First-principles data

Compound  Space group  System  Theory  Remark  Result  measured
Nb4Ag3  P6/mmm  on the lattice of Nb4Cu3  DFT (LDA)  -  density of electronic states g(E) within roughly 0.2 eV on either side of the Fermi level 0.826 states/eV per atom  -
PtPdSi2  P2_1/m  biaxially strained by +3.6% in the (010) plane  optB88-vdW  -  density of electronic states g(E) within roughly 0.2 eV on either side of the Fermi level 0.278 states/eV per atom; ΔE vs. the undeformed cell 21.45 meV/atom; average of the two in-plane principal stresses (tension taken as positive) 5.670 GPa  -
Sc5Co  C2/m  (001) plane strained biaxially by +1%, remaining dimensions unchanged  vdW-DF  -  density of electronic states g(E) within roughly 0.2 eV on either side of the Fermi level 1.368 states/eV per atom  -
Ni4In3Sn3  P3m1  -  DFT-PBEsol  doubtful  density of electronic states g(E) within roughly 0.2 eV on either side of the Fermi level 0.422 states/eV per atom  -
Sr2VSe4  I4/mmm  -  DFT (LDA)  -  density of electronic states g(E) within roughly 0.2 eV on either side of the Fermi level 0.461 states/eV per atom; near-E_F spin polarization 80.47 %; highest spin moment of any atom 1.096 Bohr magnetons  -
HfTiRhAu3  P4mm  -  v2-sregTM  -  density of electronic states g(E) within roughly 0.2 eV on either side of the Fermi level 0.719 states/eV per atom  -
L12 Fe3Ge  -  -1% [001] uniaxial strain  WC  -  density of electronic states g(E) within roughly 0.2 eV on either side of the Fermi level 0.772 states/eV per atom; average electron speed at the Fermi level 2.327 10⁵ m/s; near-E_F spin polarization -60.81 %; highest spin moment of any atom 2.145 Bohr magnetons  unstrained Fe3Ge (Pm-3m): ordered moment = 2.2 μB (for Fe, by magnetisation measurements)
Cu3NS4  I-42m  -  DFT (r2SCAN)  -  density of electronic states g(E) within roughly 0.2 eV on either side of the Fermi level 0.295 states/eV per atom  -
PdPt2NiGe2  P3m1  +3% [1-100] uniaxial strain  OFR2  -  density of electronic states g(E) within roughly 0.2 eV on either side of the Fermi level 0.396 states/eV per atom  -
BaPbScTiO6  F-43m  -  revTPSS  -  density of electronic states g(E) within roughly 0.2 eV on either side of the Fermi level 0.637 states/eV per atom; highest spin moment of any atom 0.000 Bohr magnetons  -
SnGe5Si2  Pmm2  -  PBEsol+SOC  -  density of electronic states g(E) within roughly 0.2 eV on either side of the Fermi level 0.020 states/eV per atom  -
Ba3Ge2Si2  Immm  biaxially strained by +1.5% in the (001) plane  DFT-PBEsol  -  density of electronic states g(E) within roughly 0.2 eV on either side of the Fermi level 0.602 states/eV per atom; ΔE vs. the undeformed cell 3.098 meV/atom; average of the two in-plane principal stresses (tension taken as positive) 1.221 GPa  -